When an As atom occupying a Se lattice site (AsSe) (site 2 of 3) in Se5Sn4Sr (C2/m, #12) (substitution level 1/15) is calculated with r2SCAN, the a-axis length is 7.412 Å, the unit-cell edge length b is 21.71 Å, the cell length c is 4.264 Å, the average nearest-neighbor distance at the 6-coordinate dopant site is 2.952 Å and the ΔV/V (per-atom volumes) is -0.576 %.
We ran r2SCAN on a Zr atom occupying a Ta lattice site (ZrTa) (next to 12 Co and 4 Ta) in Co8Ta3Ti (P-4m2, #115) (substitution level 1/6) and found that its a-axis length is 4.776 Å, its cell length c is 6.759 Å, its average nearest-neighbor distance at the 16-coordinate dopant site is 2.863 Å and its ΔV/V (per-atom volumes) is 1.034 %.
We ran r2SCAN on a Zn atom occupying an Ag lattice site (ZnAg) (site 2 of 4) in Ag4Al7 (P1, #1) (substitution level 1/12) and found that its a-axis length is 3.990 Å, its unit-cell edge length b is 6.440 Å, its cell length c is 7.473 Å, its average nearest-neighbor distance at the 12-coordinate dopant site is 2.835 Å and its ΔV/V (per-atom volumes) is -0.444 %.
We ran r2SCAN on Fe substituting for Ni (4-fold site) in Ca2CoNi3As4 (C222) (1 in 9) and found that its a-axis length is 5.814 Å, its unit-cell edge length b is 5.793 Å, its cell length c is 9.747 Å, its average nearest-neighbor distance at the 4-coordinate dopant site is 2.499 Å and its ΔV/V (per-atom volumes) is 1.304 %.
We ran r2SCAN on a Pb atom occupying an Al lattice site (PbAl) (site 2 of 2) in ordered Ga0.75Al0.25As (R3m, #160) (substitution level 1/6) and found that its a-axis length is 4.035 Å, its cell length c is 79.08 Å, its average nearest-neighbor distance at the 4-coordinate dopant site is 2.748 Å and its ΔV/V (per-atom volumes) is 1.963 %.
We ran r2SCAN on a Li atom occupying an Au lattice site (LiAu) in AuRu2Y3 (P4/mmm, #123) (substitution level 1/4) and found that its a-axis length is 3.419 Å, its cell length c is 10.68 Å, its average nearest-neighbor distance at the 14-coordinate dopant site is 3.280 Å and its ΔV/V (per-atom volumes) is 0.438 %.
We ran r2SCAN on CoGeIrTi (I-4m2, #119) and found that its a-axis length is 3.873 Å and its cell length c is 7.090 Å.
We ran r2SCAN on BNi3 (Cmcm, #63) and found that its a-axis length is 2.728 Å, its unit-cell edge length b is 8.083 Å and its cell length c is 6.634 Å.
We ran r2SCAN on Ni substituting for Rh in NaRhSe2 (R-3m) (1 in 7) and found that its a-axis length is 3.769 Å, its cell length c is 19.71 Å, its average nearest-neighbor distance at the 6-coordinate dopant site is 2.502 Å and its ΔV/V (per-atom volumes) is -0.382 %.
We ran PBEsol on Ca substituting for Fe in FeIr3 (P4/mmm) (1 in 8) and found that its a-axis length is 3.795 Å, its cell length c is 3.796 Å, its average nearest-neighbor distance at the 12-coordinate dopant site is 2.768 Å and its ΔV/V (per-atom volumes) is 2.275 %.
We ran r2SCAN on Ba2CePtO6 (Fm-3m) and found that its a-axis length is 8.437 Å. Experiment gives it a = 8.409 Å (diffraction).
When a Pb atom occupying a Sc lattice site (PbSc) in AlO3Sc perovskite (substitution level 1/8) is calculated with r2SCAN, the a-axis length is 5.247 Å, the unit-cell edge length b is 7.264 Å, the cell length c is 4.980 Å, the average nearest-neighbor distance at the 8-coordinate dopant site is 2.419 Å and the ΔV/V (per-atom volumes) is 2.262 %.
We ran HSE06 on an Au atom occupying a Ga lattice site (AuGa) in α-Ga2O3 (R-3c, #167) (with 25% gold) and found that its a-axis length is 5.126 Å, its cell length c is 13.73 Å, its average nearest-neighbor distance at the 6-coordinate dopant site is 2.179 Å and its ΔV/V (per-atom volumes) is 8.150 %.
When Ge2O7SnZr (C2, #5) is calculated with HSE06, the a-axis length is 7.204 Å, the unit-cell edge length b is 8.807 Å and the cell length c is 4.861 Å.
When a vanadium atom occupying a Ta lattice site in AsFeTa (Pnma, #62) (substitution level 1/8) is calculated with r2SCAN, the a-axis length is 6.230 Å, the unit-cell edge length b is 3.715 Å, the cell length c is 7.014 Å, the average nearest-neighbor distance at the 11-coordinate dopant site is 2.740 Å and the ΔV/V (per-atom volumes) is -0.986 %.
We ran r2SCAN on Se substituting for Te (next to 4 Y) in SrY2Te4 (Cmcm) (1 in 16) and found that its a-axis length is 4.400 Å, its unit-cell edge length b is 14.37 Å, its cell length c is 15.22 Å, its average nearest-neighbor distance at the 4-coordinate dopant site is 2.989 Å and its ΔV/V (per-atom volumes) is -1.222 %.